BaCrTe₂ in Pmmn was studied in r2SCAN+rVV10, where its density equals 5.58 g/cm³, its energy above competing phases equals 80 meV/atom, its cohesive energy equals 3.92 eV/atom and its states at Fermi level equals 0.28 per eV per atom.
LiGeSb in F-43m (wavelength: 250, thickness: 10) was studied in r2SCAN, where its least plasma energy over polarisations equals 3.71 eV, its energy of the lowest plasmon equals 5.05 eV, its width of the clear window above the lowest plasmon equals 0.12 eV, its lightness L* equals 96, its redness a* equals 0.00 and its yellowness b* equals 0.00.
K₂Bi₇ in P-3m1 was studied in r2SCAN, where its volume equals 36.5 Å³ per atom.
AgBr₃ in R-3m was studied in vdW-DF3-opt2, where its density equals 4.76 g/cm³ and its states at Fermi level equals 0.059 per eV per atom.
LiHg2AsI2 in I-42d was studied in r2SCAN+rVV10, averaged at 300 K, where its mean hole mass equals 1.34 mₑ.
Zr₂NbCN₂ in P3m1 (wavelength: 800, thickness: 10) was studied in PBEsol, where its contrast of the reflectance between polarisations at 800 nm equals 4 points.
K2BaSnS4 in Cm was studied in r2SCAN+rVV10, where its net moment equals 0.00 μB per atom.
Within optB86b-vdW, 3R-WSe2 in R3m is found to have a volume of 20.7 Å³ per atom. Measurements on WSe2 (P63/mmc) find a volume of 20.26 Å³/atom (diffraction).
Within the learned potential PET-MAD, at its own relaxed structure and not DFT's, RuBP in C2/m is found to have a volume in a learned potential, at its own relaxed structure of 12.87 Å³ per atom, a formation energy in a learned potential, at its own relaxed structures of -0.167 eV per atom and an energy above rivals in a learned potential, at its own relaxed structures of 363 meV per atom.
calcium thiocyanate (Ca(SCN)₂) in P-42₁m was studied in r2SCAN, of the electrons alone, at long wavelengths, where its refractive index equals 1.839 and its birefringence equals 0.443.
LiYMo₃O₈ in P3m1 was studied in r2SCAN+U, where its net moment equals 0.00 μB per atom.
sodium hexafluorobismuthate (NaBiF₆) in R-3 was studied in r2SCAN, of the electrons alone, at long wavelengths, where its refractive index equals 1.442 and its birefringence equals 0.011.
NiGe₃P₄ in P-43m was studied in HSE06, where its calculated band gap equals 0.35 eV.
Cd₂SnSe₄ in P-42m was studied in r2SCAN+rVV10, where its density-of-states mass of the electrons equals 0.17 mₑ, its electron mass in the lightest direction equals 0.17 mₑ, its electron mass in the heaviest direction equals 0.22 mₑ, its electrons' distance to the next band at their edge equals 1.69 eV, its density-of-states mass of the holes equals 2.05 mₑ and its hole mass in the lightest direction equals 0.92 mₑ.
Within r2SCAN, Li₄Ti₁₁B₆O₁₂ in C2/m is found to have a net moment of 0.00 μB per atom.
Within rev-vdW-DF2, YInSe₂ in R-3m is found to have an energy of formation of -1.35 eV per atom.